First-principles data

At the HSE06 hybrid DFT level, Cs₂KSbF₆ (space group Fm-3m) shows a calculated direct band gap of 5.478 eV.
According to rVV10, molybdenum dinitride (space group P-6m2) has a calculated direct band gap of 1.234 eV.
At the B3LYP level, Cs4Na2Li2TeSe3 (space group Fmm2) shows a calculated direct band gap of 3.310 eV.
According to B1WC, Ga₃AlN₄ (space group I-42m) (uniaxially strained by -4.5% along [001]) has a calculated direct band gap of 3.477 eV. When Ga3AlN4 (alloy, P63mc) is measured, the band gap is 3.95 eV (film, 106 nm, 300 K, spectroscopic ellipsometry).
At the HSE06 hybrid DFT level, NaCu3O2 (space group P2) shows a calculated direct band gap of 2.388 eV.
According to HSE06 hybrid DFT, KRb₃Pt₂H₄ (space group P-4m2) (-2.4% [100] uniaxial strain, lateral dimensions fixed) has a calculated direct band gap of 2.868 eV.
At the HSE06 hybrid DFT level, HfSi₂GeO₈ (space group Cmm2) shows a calculated direct band gap of 4.653 eV.
According to AM05, ZnAsP (space group I212121) has a calculated direct band gap of 1.314 eV.
According to r2SCANh, Cd₂HgZnS₄ (space group R3m) has a calculated direct band gap of 1.583 eV.
According to vdW-DF2, sodium aurate (space group Cmcm) has a calculated direct band gap of 1.199 eV.
At the HLE16 level, Mg₂Zn₅STe₆ (space group R3m) shows a calculated direct band gap of 1.623 eV.
According to DD-RSH-CAM, MgCdO2 (space group C2/c) has a calculated direct band gap of 3.367 eV.
According to optB88-vdW, tetragonal calcium tungstate (uniaxially strained by +1% along [001]) has a calculated direct band gap of 3.867 eV.
According to LDA+SOC, LaAuSe₂ (space group Pnnm) has a calculated direct band gap of 1.300 eV.
At the rMS-RPBEl level, AlBP₂ (space group P-4m2) (cell parameters taken from AlBAs₂) shows a calculated direct band gap of 1.273 eV.
At the r2SCAN50 level, InAl2BN4 (space group P-42m) (at 7.5 GPa) shows a calculated direct band gap of 6.473 eV.